First-principles data

At the PBE0 level, Rb2ZnSnTe4 (I-42m) (keeping the Rb2ZnGeTe4 lattice) shows a calculated Eg (direct) of 2.577 eV.
At the non-SCC DFTB (tight binding) level, w-BN (under +2.25% shear between [1-100] and [11-20]) shows a calculated Eg (direct) of 8.578 eV. In experiments on BN (hexagonal (layered), P63/mmc), the smallest direct gap is 6.42 eV (film, 300 K, photocurrent excitation spectroscopy).
According to DD-RSH-CAM, ordered Ga0.4Al0.6As (C2) has a calculated Eg (direct) of 2.237 eV.
According to HISS, AgZnAsO4 (I-4) (+0.75% (001) biaxial strain) has a calculated Eg (direct) of 4.381 eV.
At the hybrid DFT (HSE06) level, Ge2Te5 (C2/m) (keeping the Sn2Te5 lattice) shows a calculated Eg (direct) of 1.117 eV.
At the hybrid DFT (HSE06) level, NaLiCdO2 (P3m1) shows a calculated Eg (direct) of 2.465 eV.
At the hybrid DFT (HSE06) level, Pb3SnSe2Te2 (R3m) shows a calculated Eg (direct) of 0.591 eV.
At the DFT (LDA) level, YAuO2 (R-3m) shows a calculated Eg (direct) of 2.558 eV.
At the PBE0-1/3 level, ordered Si0.5Ge0.5 (P6_3mc) (+1% (10-10) biaxial strain) shows a calculated Eg (direct) of 2.375 eV, an E_strained − E_unstrained of 2.753 meV atom⁻¹ and an average of the two in-plane principal stresses (tension taken as positive) of 2.053 GPa.
According to hybrid DFT (HSE06), K2CaH3F (Immm) has a calculated Eg (direct) of 4.517 eV.
According to PBEsol0, ordered BaS0.5Te0.5 (R3m) has a calculated Eg (direct) of 3.352 eV.
According to hybrid DFT (HSE06), Ga5As4Sb (Imm2) (on the lattice of Al5As4Sb) has a calculated Eg (direct) of 0.841 eV.